{"formula": "monoclinic zirconia", "measured": "band gap = 5.5 eV", "xc": "DFT (PBE)", "calculated largest energy gap near the Fermi level [eV]": 3.630, "calculated E_LUMO − E_HOMO [eV]": 3.630}
{"formula": "Sb4SSe2Te3", "case": "As-for-Se substitution (6-fold site) in a sheet, 1 in 4", "xc": "HSE06 hybrid DFT", "calculated largest energy gap near the Fermi level [eV]": 0.548, "calculated E_LUMO − E_HOMO [eV]": 0.000}
{"formula": "wurtzite magnesium telluride", "case": "Se-for-Te substitution, 1 in 18", "measured": "undoped MgTe (β, wurtzite, P63mc): band gap = 3.49 eV (direct)", "xc": "DFT (PBEsol)", "calculated largest energy gap near the Fermi level [eV]": 2.308, "calculated E_LUMO − E_HOMO [eV]": 2.308}
{"formula": "TiSnS3Se", "sg": "P3m1", "case": "neutral Sn-on-Ti antisite, 24-atom cell", "xc": "PBE0", "calculated largest energy gap near the Fermi level [eV]": 0.828, "calculated E_LUMO − E_HOMO [eV]": 0.828}
{"formula": "wurtzite indium phosphide", "measured": "InP (P63mc): band gap = 1.42 eV (nanostructure, 300 K, photoluminescence)", "xc": "HSEsol", "calculated largest energy gap near the Fermi level [eV]": 1.411, "calculated E_LUMO − E_HOMO [eV]": 1.411}
{"formula": "trigonal ZrHfS2Se2", "sg": "P-3m1, no. 164", "xc": "HSEsol", "calculated largest energy gap near the Fermi level [eV]": 0.771, "calculated E_LUMO − E_HOMO [eV]": 0.771}
{"formula": "trigonal GeSi2", "sg": "P3m1, no. 156", "case": "Al-for-Si substitution (next to 4 Si), 1 in 16", "xc": "DFT (PBEsol)", "calculated largest energy gap near the Fermi level [eV]": 0.343, "calculated E_LUMO − E_HOMO [eV]": 0.000}
{"formula": "tetragonal AlVSe4", "sg": "I-4, no. 82", "case": "Ti-for-vanadium substitution, 1 in 5", "xc": "DFT (PBEsol)", "calculated largest energy gap near the Fermi level [eV]": 0.360, "calculated E_LUMO − E_HOMO [eV]": 0.000}
{"formula": "trigonal Cd3Zn5S8", "sg": "P3m1, no. 156", "case": "Mg-for-Zn substitution (site 1 of 5), 1 in 15", "xc": "HSE06@PBE", "calculated largest energy gap near the Fermi level [eV]": 2.394, "calculated E_LUMO − E_HOMO [eV]": 2.394}
{"formula": "rhombohedral CdZnSn2O6", "sg": "R3, no. 146", "xc": "HSE06@PBE", "calculated largest energy gap near the Fermi level [eV]": 2.953, "calculated E_LUMO − E_HOMO [eV]": 2.953}
{"formula": "KNbO3", "sg": "Amm2", "case": "neutral Li interstitial, 30-atom cell", "xc": "rSCAN", "calculated largest energy gap near the Fermi level [eV]": 2.226, "calculated E_LUMO − E_HOMO [eV]": 0.000}
{"formula": "β-yttrium disilicate", "sg": "C2/m, no. 12", "xc": "DFT (PBEsol)", "calculated largest energy gap near the Fermi level [eV]": 4.860, "calculated E_LUMO − E_HOMO [eV]": 4.860}
{"formula": "cubic Ba2ZrTiO6", "sg": "Fm-3m, no. 225", "case": "Nb-for-Ti substitution, 1 in 4", "measured": "undoped Ba2ZrTiO6 (alloy, Pm-3m): band gap = 3.3 eV (diffuse reflectance)", "xc": "AM05", "calculated largest energy gap near the Fermi level [eV]": 2.362, "calculated E_LUMO − E_HOMO [eV]": 0.000}
{"formula": "cubic scandium oxide", "sg": "Ia-3, no. 206", "case": "neutral O vacancy, 40-atom cell", "measured": "undoped Sc2O3 (cubic, Ia-3): band gap = 6.0 eV", "xc": "r2SCAN meta-GGA", "calculated largest energy gap near the Fermi level [eV]": 3.159, "calculated E_LUMO − E_HOMO [eV]": 1.163}
{"formula": "tetragonal HfZr2SiO8", "sg": "I-4, no. 82", "xc": "PBE0@PBE", "calculated largest energy gap near the Fermi level [eV]": 6.938, "calculated E_LUMO − E_HOMO [eV]": 6.938}
{"formula": "tetragonal Mg4SeTe3", "sg": "P-4m2, no. 115", "case": "P-for-Se substitution, 1 in 4", "xc": "LAK", "calculated largest energy gap near the Fermi level [eV]": 2.090, "calculated E_LUMO − E_HOMO [eV]": 0.820}
{"formula": "hexagonal NaSrAs", "sg": "P-62m, no. 189", "case": "neutral As vacancy (next to 6 Na and 3 Sr), 27-atom cell", "xc": "HSE06+D3(BJ)", "calculated largest energy gap near the Fermi level [eV]": 1.077, "calculated E_LUMO − E_HOMO [eV]": 0.000, "largest local magnetic moment (spin contribution) [μB]": 0.030}
{"formula": "monoclinic LaYTa2O8", "sg": "P2, no. 3", "case": "Nb-for-Ta substitution (site 2 of 2), 1 in 4", "xc": "DFT (PBE)", "calculated largest energy gap near the Fermi level [eV]": 3.611, "calculated E_LUMO − E_HOMO [eV]": 3.611}
{"formula": "tetragonal HZO", "sg": "I41/a, no. 88", "xc": "DFT (PBE)", "calculated largest energy gap near the Fermi level [eV]": 4.279, "calculated E_LUMO − E_HOMO [eV]": 4.279}
{"formula": "monoclinic GaAl2PAs2", "sg": "Cm, no. 8", "case": "Te-for-P substitution, 11.1% Te", "xc": "DFT (PBEsol)", "calculated largest energy gap near the Fermi level [eV]": 1.325, "calculated E_LUMO − E_HOMO [eV]": 0.000}
{"formula": "ZnTiO2Cl2", "case": "sheet", "xc": "HSE03", "calculated largest energy gap near the Fermi level [eV]": 3.250, "calculated E_LUMO − E_HOMO [eV]": 3.250}
{"formula": "orthorhombic ruthenium diselenide", "sg": "Pnnm, no. 58", "case": "I-for-Se substitution, 6.25% I", "measured": "undoped RuSe2 (Pa-3): band gap = 0.76 eV (single crystal, optical absorption)", "xc": "optB88-vdW", "remark": "doubtful: the moment doesn't fit the electron count, so bands are partly filled on this k-mesh", "calculated largest energy gap near the Fermi level [eV]": 0.428, "calculated E_LUMO − E_HOMO [eV]": 0.000}
{"formula": "BiSbTe3", "case": "Pb-for-Sb substitution in a sheet, 1 in 4", "xc": "r2SCAN meta-GGA", "calculated largest energy gap near the Fermi level [eV]": 1.071, "calculated E_LUMO − E_HOMO [eV]": 0.000}
{"formula": "monoclinic Ge2Sn3SiN8", "sg": "Pm, no. 6", "case": "C-for-N substitution (site 3 of 8), 12.5% C", "xc": "revTPSS", "calculated largest energy gap near the Fermi level [eV]": 0.286, "calculated E_LUMO − E_HOMO [eV]": 0.286}